DFT results

crystal & symmetry & case & method & remark & result & observed \\
\hline
Cs$_{2}$SrMgBi$_{2}$ intermetallic & P-4m2 & neutral Sr on the Cs site ($\mathrm{Sr_{Cs}}$), 24-atom cell, from the pure elements & AM05 & doubtful: it includes the strain energy of another functional's geometry & E$_{form}$ 0.40 eV & - \\
Ca$_{5}$Bi$_{3}$ intermetallic & P6$_{3}$/mcm & neutral Ca on the Bi site ($\mathrm{Ca_{Bi}}$), 32-atom cell & DFT-LDA & - & average DOS within approximately ±0.4 eV of the Fermi level 0.422 states/eV per atom & - \\
C1 Si4 & R-3m & (11-20) facet, 5.2 Å film & hybrid DFT (HSE06) & - & calculated bandgap 0.00 eV & Si0.8C0.2 (alloy, amorphous): band gap 2.0 eV (film, plasma-deposited from SiH4 and C2H4) \\
ScAgAs2 & P4/nmm & - & PET-OMat-S (machine-learned potential) & - & bulk elastic modulus 85 GPa & - \\
BaPtZn intermetallic & P6$_{3}$/mmc & Rb replacing Ba ($\mathrm{Rb_{Ba}}$), 1 in 8 & DFT (r2SCAN) & - & substitution energy E$_{sub}$ 1.52 eV & - \\
CaTlSCl & R3m & sheet, 1 layer & optB88-vdW & - & energy of cleavage 0.44 J m-2 & - \\
MgLaPd$_{2}$Zn intermetallic & I-4m2 & (100) facet, 6.0 Å film & DFT (r2SCAN) & - & average DOS within approximately ±0.2 eV of the Fermi level 0.368 states/eV per atom & - \\
Ra2PdO3 & Immm & - & DFT (PBEsol) & - & volume 18.3 A^3/atom & - \\
calcium manganese tin oxide CaMn$_{2}$SnO$_{6}$ & R3 & - & TPSSh & - & calculated energy of the lowest unoccupied state relative to the highest occupied state 0.979 eV; largest single-site spin moment (m$_{max}$) 4.364 Bohr magnetons & - \\
CsPbI3 & Cmcm & - & DFT (r2SCAN) & - & volume 47.0 A^3/atom & CsPbI3 (Pnma): volume 44.51 Å³/atom (295 K, diffraction) \\
barium bismuth phosphide Ba$_{5}$Bi$_{2}$P & P-1 & neutral vacancy on the Ba sublattice ($\mathrm{V_{Ba}}$) (13-fold site), 32-atom cell, from the pure elements & MS-PBEl & doubtful: it includes the strain energy of another functional's geometry & E$_{form}$ 0.38 eV & - \\
Ga6 P1 Sb5 & Pm & neutral vacancy on the Ga sublattice ($\mathrm{V_{Ga}}$) (site 2 of 6), 24-atom cell, from the pure elements & DFT (PBEsol) & - & E$_{form}$ 2.39 eV & - \\
Ru$_{5}$Al$_{6}$ intermetallic & C2/m & - & DFT (PBEsol) & doubtful: it relaxed to a cell whose proportions differ from the given one's by over 8% & average DOS within approximately ±0.4 eV of the Fermi level 0.733 states/eV per atom & - \\
Pt$_{8}$Au intermetallic & I4/mmm & neutral Au on the Pt site ($\mathrm{Au_{Pt}}$) (next to 2 Au and 10 Pt), 27-atom cell & r²SCAN+SOC & - & average DOS within approximately ±0.4 eV of the Fermi level 1.214 states/eV per atom & - \\
Ti3Ir4In & P4/mmm & Pb substituting for In, 1 in 4 & hybrid DFT (HSE06) & - & average DOS within approximately ±0.4 eV of the Fermi level 0.384 states/eV per atom & - \\
Zr2SnPtS8 & P-3m1 & Rh substituting for Pt, 1 in 4 & rev-vdW-DF2 & - & substitution energy E$_{sub}$ 0.36 eV & - \\
O12 Se4 Te1 Ti1 & P-1 & - & DFT (r2SCAN) & - & formation enthalpy -1.24 eV per atom & - \\
zirconium titanium niobium nitride Zr$_{2}$Ti$_{3}$NbN$_{6}$ & Pmm2 & neutral vacancy on the Ti sublattice ($\mathrm{V_{Ti}}$) (site 1 of 3), 48-atom cell, from the pure elements & DFT (PBEsol) & - & E$_{form}$ 2.84 eV & - \\
YSc4Ir5 & P4/mmm & neutral Sc vacancy (14-fold site), 40-atom cell, from the pure elements & PET-OMAD-S (machine-learned potential) & - & E$_{form}$ 4.65 eV & - \\
strontium zinc tin germanide Sr$_{2}$Zn$_{3}$SnGe$_{4}$ & P-4m2 & neutral Ge on the Zn site ($\mathrm{Ge_{Zn}}$) (5-fold site), 30-atom cell & r²SCAN+rVV10+SOC & - & average DOS within approximately ±0.4 eV of the Fermi level 0.234 states/eV per atom & - \\
magnesium lanthanum iridium germanide MgLaIr$_{2}$Ge$_{2}$ & P-3m1 & Ba replacing La ($\mathrm{Ba_{La}}$), 1 in 6 & hybrid DFT (HSE06) & - & average DOS within approximately ±0.4 eV of the Fermi level 0.380 states/eV per atom & - \\
Ti3V2N4 & C2/m & - & hybrid DFT (HSE06) & doubtful: it includes the strain energy of another functional's geometry & formation enthalpy -1.56 eV per atom & - \\
La$_{2}$Ag$_{3}$GaAl$_{4}$ intermetallic & P-4m2 & neutral vacancy on the La sublattice ($\mathrm{V_{La}}$), 30-atom cell, from the pure elements & DFT (r2SCAN) & - & E$_{form}$ 4.26 eV & - \\
Ba3CaTa2O9 & P-3m1 & W substituting for Ta, 1 in 6 & r²SCAN+rVV10 & - & net μ$_{spin}$ per cell 1 Bohr magnetons; largest single-site spin moment (m$_{max}$) 0.413 Bohr magnetons & - \\